{"formula": "InAlPAs", "sg": "P3m1, trigonal", "xc": "r²SCAN", "a-axis length [Å]": 4.080, "length of lattice vector c [Å]": 13.46, "volumetric mass density [g/cc]": 4.238, "mean NN distance [Å]": 2.459, "smallest first-neighbour distance of indium [Å]": 2.529, "d_max from In to its first coordination shell [Å]": 2.644}
{"formula": "fluorite-type PtGa₂", "sg": "Fm3̄m, cubic", "xc": "HSE06", "N(E) within ~0.2 eV of E_F [states/eV per atom]": 0.318, "mean Fermi velocity ⟨v_F⟩ [10⁵ m/s]": 12.78}
{"formula": "NbNi₂Al", "sg": "P6₃/mmc, hexagonal", "xc": "r²SCAN", "N(E) within ~0.2 eV of E_F [states/eV per atom]": 0.563}
{"formula": "wurtz-stannite Ag₂CdSiS₄", "case": "+0.8% biaxial strain in the (010) plane", "measured": "unstrained Ag2CdSiS4 (Pmn21): band gap 2.56 eV (powder, diffuse reflectance)", "xc": "LDA", "computed lowest direct bandgap [eV]": 0.855}
{"formula": "Hf₃ZrMo₂N₆", "sg": "P6̄m2, hexagonal", "xc": "PBEsol", "atomic volume [A^3/atom]": 10.9}
{"formula": "Rb₄Li₂BiSb", "sg": "Amm2, orthorhombic", "case": "+1.5% uniaxial strain along [001]", "xc": "HSE12", "lowest ω_opt(Γ) (< 0 if imaginary) [1/cm]": 42.30}
{"formula": "Pd2Ag2Al", "sg": "I4/mmm", "case": "+4.5% shear strain between [100] and [001]", "xc": "r²SCAN", "mean NN distance [Å]": 2.660, "smallest first-neighbour distance of palladium [Å]": 2.547, "d_max from Pd to its first coordination shell [Å]": 3.077}
{"formula": "MgCdSi₂P₄", "sg": "I4̄, tetragonal", "xc": "PET-MAD-S 1.6 (machine-learned potential)", "polycrystalline shear modulus in the Voigt-Reuss-Hill approximation [GPa]": 38.24, "modulus of elasticity (Hill average) [GPa]": 98.17, "elastic constant C11 [GPa]": 118.5, "elastic constant C12 [GPa]": 55.10, "elastic constant C13 [GPa]": 60.82, "elastic constant C33 [GPa]": 93.13}
{"formula": "Ir₃Ni", "sg": "R3̄m, rhombohedral", "xc": "MACE-MPA-0 (machine-learned potential)", "elastic constant C44 [GPa]": 144.4, "Poisson's ratio (Voigt–Reuss–Hill average)": 0.287, "polycrystalline longitudinal sound velocity [km s⁻¹]": 5.441, "transverse sound velocity v_t of the polycrystalline aggregate [km s⁻¹]": 2.971, "Debye temperature (elastic) [K]": 412.1}
{"formula": "CaFeO₂", "sg": "P4/mmm, tetragonal", "xc": "HSE06", "remark": "doubtful", "computed electronic band gap [eV]": 0.72}
{"formula": "FeGa2", "sg": "Fddd", "xc": "SOGGA", "Debye temperature (elastic) [K]": 445.9}
{"formula": "Y₂BiSbO₈", "sg": "Cmmm, orthorhombic", "xc": "r²SCAN", "volumetric mass density [g/cc]": 6.357, "mean NN distance [Å]": 2.050, "a-axis length [Å]": 6.917, "lattice parameter b [Å]": 7.223, "length of lattice vector c [Å]": 6.657, "avg. NN distance at the Y site (6 neighbors) [Å]": 2.244}
{"formula": "HfZrVN₃", "sg": "P6̄m2, hexagonal", "xc": "r²SCAN+SOC", "atomic volume [A^3/atom]": 10.8}
{"formula": "Ba₂HfZrSi₂O₁₀", "sg": "P1̄, triclinic", "xc": "PBEsol", "remark": "doubtful", "hole eff. mass (directional harmonic avg.) [m_e]": 1.502}
{"formula": "double perovskite barium magnesium tungstate", "sg": "Fm3̄m, cubic", "measured": "volume 13.32 Å³/atom (diffraction)", "xc": "r²SCAN", "atomic volume [A^3/atom]": 13.4}
{"formula": "NaSr₂O₆I", "sg": "R3̄, rhombohedral", "measured": "NaSr2O6I (P21/c): highest zone-centre phonon 722 cm⁻¹ (powder, Raman)", "xc": "PBEsol", "remark": "without LO-TO splitting", "highest phonon wavenumber at q = 0 (without LO–TO splitting) [1/cm]": 712}
{"formula": "Pt2Si", "sg": "P-62m", "xc": "r²SCAN", "remark": "without LO-TO splitting", "highest phonon wavenumber at q = 0 (without LO–TO splitting) [1/cm]": 390}
{"formula": "Pb4SSe2Te", "sg": "C2/m", "xc": "PBEsol", "ΔH_f [eV atom⁻¹]": -0.49}
{"formula": "TeP₂O₆F₂", "sg": "P3̄, trigonal", "case": "+0.5% biaxial strain in the (0001) plane", "xc": "HSE06+D3", "remark": "without LO-TO splitting", "highest phonon wavenumber at q = 0 (without LO–TO splitting) [1/cm]": 1089}
{"formula": "Li₅H₄F", "sg": "R3̄m, rhombohedral", "xc": "HSE06", "a-axis length [Å]": 2.825, "length of lattice vector c [Å]": 34.70, "volumetric mass density [g/cc]": 1.199, "mean NN distance [Å]": 1.995}
{"formula": "LaNiRuGe2", "sg": "I-4m2", "xc": "MACE-MPA-0 (machine-learned potential)", "atomic volume [A^3/atom]": 18.3}
{"formula": "TiMnRhGe", "sg": "F4̄3m, cubic", "case": "+1.6% biaxial strain in the (001) plane", "xc": "HSE06", "volumetric mass density [g/cc]": 8.691, "mean NN distance [Å]": 2.585, "smallest first-neighbour distance of germanium [Å]": 2.585, "d_max from Ge to its first coordination shell [Å]": 2.585, "(001) out-of-plane strain [%]": -1.092}
{"formula": "germylsodium", "sg": "R3m, rhombohedral", "xc": "HSE06", "computed electronic band gap [eV]": 3.26}
{"formula": "Mg₄S₂SeTe", "sg": "Amm2, orthorhombic", "xc": "r²SCAN", "atomic volume [A^3/atom]": 26.1}